Calculated properties

Q: What does PBEsol+D3 give for CdZnTe2 (#156) (+1.5% biaxial strain in the (0001) plane, other dimensions held)?
A: The hole mass (harmonic mean over directions) is 0.214 m_e, the energy relative to the unstrained cell is 4.929 meV/atom and the mean in-plane stress, positive in tension is 1.667 GPa.

Task: estimate the DFT-PBE result for La7Mn2Zn (#127).
Answer: lattice constant a 12.41 Å and lattice constant c 3.923 Å

Task: estimate the AM05 result for PtFe (#123) (on the lattice of MnFe).
Answer: magnetic moment 0.0 μB per atom
As measured, unstrained Fe0.5Pt0.5 (alloy, Fm-3m) has a saturation moment per atom of 1.48 μB (4.2 K, magnetization).

Task: estimate the PET-OMat-S (machine-learned potential) result for RbAuC2N2 (R-3) (+1.6% biaxial strain in the (0001) plane).
Answer: volume 28 Å³ per atom
As measured, unstrained RbAuC2N2 (C2/c) has a volume of 22.07 Å³/atom (diffraction).

Q: What does DFT (LDA) give for a sheet of InBiPBr (+2% biaxial strain in its plane) (remark: without LO-TO splitting)?
A: The highest zone-center phonon is 253 cm⁻¹.

Task: estimate the DFT-r2SCAN result for LiLaVAs2 (Pmmm) (spins ferromagnetic).
Answer: theoretical band gap 0.0 eV

Q: What does DFT-PBE give for W3Ag (P2/m)?
A: The lattice constant a is 5.353 Å, the lattice constant b is 4.501 Å, the lattice constant c is 5.606 Å, the density is 16.65 g/cm³, the mean distance to the nearest neighbour is 2.681 Å and the β of the conventional cell is 103.1 °.

Task: estimate the rev-vdW-DF2 result for wurtzite silicon carbide (-1.5% uniaxial strain along [11-20]).
Answer: volume 10 Å³ per atom
In the lab, unstrained SiC (P63mc) shows a volume of 10.34 Å³/atom (diffraction).

Q: What does GW (G0W0@PBE) give for KNbO3 (potassium niobate) (#38) (+1.5% shear strain between [100] and [010])?
A: The theoretical band gap is 3.2 eV.

Task: estimate the DFT (LDA) result for alpha-SnO (P4/nmm) (remark: without LO-TO splitting).
Answer: highest zone-center phonon 471 cm⁻¹

Q: What does DFT-PBEsol give for HfSnSi2O8 (#82)?
A: The electron effective mass is 0.44 electron masses.

Task: estimate the DFT-PBE result for Ni2GeSi (P21/m) (+2% uniaxial strain along [010]).
Answer: lattice constant a 5.256 Å, lattice constant b 3.473 Å, lattice constant c 5.714 Å, density 6.944 g/cm³, mean distance to the nearest neighbour 2.318 Å and shortest distance from Si to its first shell of neighbours 2.286 Å